Compound; Space group; Functional; Remark; Result; measured
Dy2ScInO; P4/mmm; SevenNet-l3i5 (machine-learned potential); -; "elastic stiffness constant C44 44.48 GPa; ν (Hill average) 0.343; vL (polycrystal) 4.294 km/s; vt (polycrystal) 2.101 km/s; Debye temperature derived from elastic moduli 255.5 K"; -
rhombohedral KIrS2; R-3m; DFT-PBEsol; -; formation enthalpy -0.48 eV per atom; -
cubic perovskite RbZnF3; Pm-3m; DFT (LDA); -; mean atomic volume 13.2 Å³ per atom; RbZnF3 (P63/mmc): volume 14.50 Å³/atom (diffraction)
monoclinic Sc2BiSbSe4Te2; Cm; r2SCAN+D3(BJ); without LO-TO splitting; highest-frequency Γ mode without LO–TO splitting 260 cm⁻¹; -